In experiments on LaAlO3 (rhombohedral perovskite, R-3c), the bulk modulus is 177 GPa (XRD). With r2SCAN, we obtain for LaAlO3 (P21/m) a bulk modulus of 127 GPa.
As measured, SrZnO2 (Pnma) has a volume of 13.90 Å³/atom (diffraction). With r²SCAN+U, we obtain for strontium zinc oxide (SrZnO2) (No. 63) a volume of 14.8 Å³/atom.
With r2SCAN, we obtain for Tb6CrTe2 (No. 189) an energy of formation of -0.68 eV/atom.
Calculations on B2S (No. 164) with HSE06 yield a theoretical band gap of 0.00 eV.
Calculations on Sb2B4O8(C2O4) (No. 14) with r²SCAN+rVV10 yield a net moment of 0.00 μB/atom.
Calculations on VCo3Ni4 (No. 139) with r2SCAN yield a volume of 10.8 Å³/atom.
Calculations on LiAsN2 (No. 122) with diffusion Monte Carlo on cohesion (with LDA's fixed nodes) yield a cohesive energy by diffusion Monte Carlo of 3.85 eV per atom.
Calculations on the (110) surface of Ba3RuNb4O14F (P4bm) with r2SCAN yield a surface energy of 1.06 J/m2.
Calculations on NbSbSe4 (No. 15) with r²SCAN+rVV10 yield a density of 5.72 g/cm³, an energy above competing phases of 44 meV/atom and a cohesive energy of 3.99 eV/atom.
Calculations on Li4NbO5 (No. 2) with HSE06 (remark: the magnetic order is undecided) yield a net moment of 0.10 μB/atom.
Calculations on ThPt3 (Pm-3m) with r2SCAN yield a net moment of 0.00 μB/atom.
With r2SCAN, we obtain for Fe8Rh3Pd (No. 129) a volume of 12.9 Å³/atom.
With r2SCAN, we obtain for MgInSi (No. 2) a volume of 22.0 Å³/atom.
Calculations on Fe2PdS4 (P4122) with r²SCAN+rVV10 yield a density of 4.76 g/cm³, an energy above competing phases of 62 meV/atom, a cohesive energy of 4.27 eV/atom and a states at Fermi level of 0.65 per eV per atom.
With PBEsol, we obtain for FePd3Si2 (P21/m) a bulk modulus of 198 GPa.
With r²SCAN+rVV10, we obtain for KHgSn (No. 12) a shear modulus of 13 GPa and a Young's modulus of 34 GPa.
Calculations on the (111) facet of Cr2GeN (No. 63) with r2SCAN yield a surface energy of 1.16 J/m2.
With r2SCAN, we obtain for delafossite copper scandium oxide (No. 166) a net moment of 0.00 μB/atom.
With r2SCAN, we obtain for Sc2MoO5 (No. 2) a volume of 11.6 Å³/atom.
Calculations on the (111) facet of LaMoN3 (No. 40) with r2SCAN yield a surface energy of 0.86 J/m2.
Calculations on Ag2InSbO6 (No. 10) with r²SCAN+rVV10 yield a net moment of 0.00 μB/atom.
With r2SCAN, we obtain for Pd2AgZn3 (No. 123) (non-spin-polarized) a theoretical band gap of 0.00 eV.
With r2SCAN, we obtain for RbAgSnBi2 (No. 62) a density of 6.51 g/cm³, an energy above competing phases of 89 meV/atom, a cohesive energy of 2.42 eV/atom and a states at Fermi level of 0.13 per eV per atom.
With r²SCAN+rVV10, we obtain for Ni2GaAlS5 (R3m) a volume of 18.1 Å³/atom.
Calculations on LaTaTcO6 (No. 12) with r2SCAN yield a net moment of 0.00 μB/atom.
With r2SCAN, we obtain for MgNpRuO6 (No. 102) a volume of 11.7 Å³/atom.
With HSE06, we obtain for lithium aluminum chloride (LiAlCl4) (No. 82) a theoretical least direct gap of 7.38 eV.
In experiments on TiNi (phase not stated), the band gap is 0 eV (metallic, no gap). With r2SCAN, we obtain for B33 nickel titanium a theoretical band gap of 0.00 eV.
Calculations on CoSi2P4 (No. 5) with r2SCAN yield a net moment of 0.00 μB/atom.
With r2SCAN, we obtain for Ba3NiTe4 (No. 47) a volume of 38.2 Å³/atom.
With r2SCAN, we obtain for MnTlAs (No. 129) an energy of formation of -0.31 eV/atom.
Calculations on BaFe2S4 (No. 70) with r2SCAN yield a net moment of 0.00 μB/atom.